{"compound": "Pt2TiSn", "space_group": "Cmcm", "method": "r²SCAN", "perceptual lightness L*": 78, "CIELAB a* (+ red, − green)": 1, "b*": 0.00, "C*ab": 1}
{"compound": "Zr2MoCu", "space_group": "Fm-3m", "method": "r²SCAN", "unscreened Drude ħω_p [eV]": 4.70, "lowest plasmon energy ħω_pl [eV]": 13.00, "quasi-static Q_LSPR (−ε1/ε2) at 633 nm": 0.40, "αs (opaque sample) [%]": 37, "daylight transmission at 10 nm thickness [%]": 24, "average imaginary part of the interband relative permittivity (800–2500 nm)": 53}
{"compound": "La3ScAl8", "space_group": "R3m", "method": "r²SCAN", "plasma frequency [eV]": 2.78, "Fermi velocity vF (rms) [×10⁵ m/s]": 2.87, "ρ0 × λ [×10⁻¹⁶ Ω m²]": 20.8, "minimum plasma energy ħω_p [eV]": 2.63, "ħω_p (max) [eV]": 2.85, "ρλ product along the best axis [×10⁻¹⁶ Ω m²]": 19.9}
{"compound": "CdUO4", "space_group": "R-3m", "method": "r²SCAN", "⟨q_Bader⟩(Cd) [e]": 1.44, "⟨q_Bader⟩(U) [e]": 3.00, "⟨q_Bader⟩(O) [e]": -1.11}
{"compound": "Cs2Ag2TiS4", "space_group": "P42/mcm", "method": "HSE06", "calculated energy band gap [eV]": 2.4, "experimental value": "band gap = 2.44 eV (optical absorption)"}
{"compound": "Ag3Mg4F12", "space_group": "Im-3", "method": "r²SCAN", "ε2^inter(3 eV)": 1.1, "ε2^inter(5 eV)": 0.16}
{"compound": "Cs2RbTiCl6", "space_group": "C2/m", "method": "r2SCAN+U+rVV10", "hole effective mass mh* at 3° to the [10−1] axis [mₑ]": 10, "effective hole mass parallel to b [mₑ]": 13, "valence-band hole effective mass at an angle of 22° to the reciprocal axis c* [mₑ]": 36}
{"compound": "CoPtSn4", "space_group": "R-3m", "method": "r²SCAN", "Co 3d orbital occupancy per atom": 8.1, "cobalt 3d band centre (filled states only, Fermi level at zero) [eV]": -1.51, "Pt 5d orbital occupancy per atom": 9.0, "platinum 5d band centre (filled states only, Fermi level at zero) [eV]": -4.05, "Sn 5s orbital occupancy per atom": 1.4, "tin 5s band centre (filled states only, Fermi level at zero) [eV]": -7.75}
{"compound": "Sc2Pt2Ga", "space_group": "C2/c", "method": "r²SCAN", "Ga 4p orbital occupancy per atom": 2.6, "gallium 4p band centre (filled states only, Fermi level at zero) [eV]": -3.16}
{"compound": "C6H12ClCuNO5", "space_group": "Cc", "method": "r2SCAN+rVV10 shifted to the HSE06 gap", "energy at which direct absorption first reaches 1 per micrometre [eV]": 4.03, "calculated excess of the optical onset over the energy gap [eV]": 0.28, "energy at which direct absorption first reaches 10 per micrometre [eV]": 5.24, "linear absorption coefficient (direct transitions, 589 nm) [per μm]": 0.00, "η_max of an ideal 0.5 μm thick solar cell (direct transitions only) [%]": 0.0}
{"compound": "ScZn2Ge2", "space_group": "Cmcm", "method": "r²SCAN", "formation energy [eV atom⁻¹]": -0.4}
{"compound": "Sc5HfZr2", "space_group": "Pbam", "method": "r²SCAN", "optical reflectivity R at 450 nm [%]": 49, "optical reflectivity R at 550 nm [%]": 51, "optical reflectivity R at 633 nm [%]": 55, "optical reflectivity R at 650 nm [%]": 56}
{"compound": "MnSnTe2", "space_group": "R-3m", "method": "r2SCAN+rVV10", "formation energy [eV atom⁻¹]": -0.4}
{"compound": "NaSeO2", "space_group": "P2/c", "method": "HSE06", "calculated direct gap Eg^dir [eV]": 2.68, "calculated band gap with SOC [eV]": 2.68}
{"compound": "Sr2Pb", "space_group": "Pnma", "method": "r2SCAN shifted to the HSE06 gap", "RI at 589 nm (along a)": 3.26, "refractive index n along [010] at λ = 589 nm": 3.34, "refractive index nc at 589 nm": 3.22}
{"compound": "Ba2P2TeO9", "space_group": "P-1", "method": "r2SCAN shifted to the HSE06 gap", "refractive index n at 24° from [100] (λ = 589 nm)": 1.73, "refractive index at 589 nm in a direction 53° from the b axis": 1.81, "refractive index at 589 nm at 35° to the c axis": 1.82}
{"compound": "TaRu5Ga4", "space_group": "P4/mmm", "method": "r²SCAN", "ε2^inter(3 eV)": 16, "ε2^inter(5 eV)": 9.6}
{"compound": "Ba2Pt4Sn3Ge", "space_group": "P-4m2", "method": "r²SCAN", "DOS(EF) [per eV per atom]": 0.47}
{"compound": "Be2GeSiP4", "space_group": "I-4", "method": "r²SCAN", "C11 [GPa]": 169, "C12 [GPa]": 57.5, "C13 [GPa]": 58.5, "C33 [GPa]": 172, "C44 [GPa]": 88.6, "C66 [GPa]": 88.1}
{"compound": "Ba6Te3SeS2", "space_group": "C2/m", "method": "r2SCAN+rVV10", "effective hole mass parallel to b [mₑ]": 0.70, "hole effective mass along [100] [mₑ]": 0.71, "effective mass of holes along c* [mₑ]": 1.1}
{"compound": "Y8Ge3AsTe3", "space_group": "R-3m", "method": "r2SCAN+rVV10", "tellurium 5p band centre (filled states only, Fermi level at zero) [eV]": -3.89}
{"compound": "CmHI2", "space_group": "R3m", "method": "r2SCAN+rVV10", "normalized first moment of the occupied I 5p projected density of states about the VBM [eV]": -1.87}
{"compound": "HfTi2Ru", "space_group": "Immm", "method": "r²SCAN", "unscreened Drude ħω_p [eV]": 3.85, "lowest principal unscreened plasma frequency [eV]": 3.42, "lowest plasmon energy ħω_pl [eV]": 9.60, "αs (opaque sample) [%]": 42, "daylight transmission at 10 nm thickness [%]": 17, "hyperbolic bandwidth [eV]": 0.00}
{"compound": "Ba3Al2N4", "space_group": "Pnna", "method": "r²SCAN", "C44 [GPa]": 26.0, "C55 [GPa]": 29.9, "C66 [GPa]": 24.7}
{"compound": "HoMnSi", "space_group": "Pnma", "method": "r²SCAN", "minimum Mn–Si interatomic distance [Å]": 2.54, "minimum Ho–Si interatomic distance [Å]": 2.95}
{"compound": "CsNi(SCN)3", "space_group": "P21/c", "method": "r²SCAN", "C44 [GPa]": 6.1, "C55 [GPa]": 3.1, "C66 [GPa]": 7.8, "C15 [GPa]": 0.6, "C25 [GPa]": 0.3, "C35 [GPa]": 1.8}
{"compound": "Sc2HfIr2", "space_group": "P-3m1", "method": "r²SCAN", "formation energy [eV atom⁻¹]": -0.9}
{"compound": "ScPt9Ga2", "space_group": "P4/mmm", "method": "r²SCAN", "minimum Pt–Ga interatomic distance [Å]": 2.75, "shortest Pt–Pt distance [Å]": 2.76, "minimum Sc–Pt interatomic distance [Å]": 2.78}
{"compound": "AgCuZrSe3", "space_group": "P21/m", "method": "r2SCAN shifted to the HSE06 gap", "refractive index n at 10° from [100] (λ = 589 nm)": 3.95, "refractive index at 589 nm at 25° to the c axis": 4.11, "refractive index n along [010] at λ = 589 nm": 4.23}
{"compound": "C7H7BrSe", "space_group": "Pna21", "method": "r2SCAN+rVV10 shifted to the HSE06 gap", "long-wavelength index of refraction": 1.87, "high-frequency relative permittivity": 3.50, "real part of the complex refractive index at 589 nm": 1.93, "long-wavelength Δn": 0.392, "refractive-index anisotropy at 589 nm": 0.452, "Abbe no.": 19}
{"compound": "Rb2Te", "space_group": "P63/mmc", "method": "r2SCAN+rVV10", "⟨q_Bader⟩(Rb) [e]": 0.75, "⟨q_Bader⟩(Te) [e]": -1.50}
{"compound": "Ag2SbBr6", "space_group": "Pnnm", "system": "Sb-121 Moessbauer spectrometry", "method": "r2SCAN+rVV10", "Sb isomer shift relative to InSb [mm/s]": -7.11, "quadrupolar coupling constant at the Sb nucleus [mm/s]": 0.82, "electric field gradient Vzz at Sb [×10²¹ V/m²]": -1.87, "quadrupole asymmetry parameter for antimony": 0.44}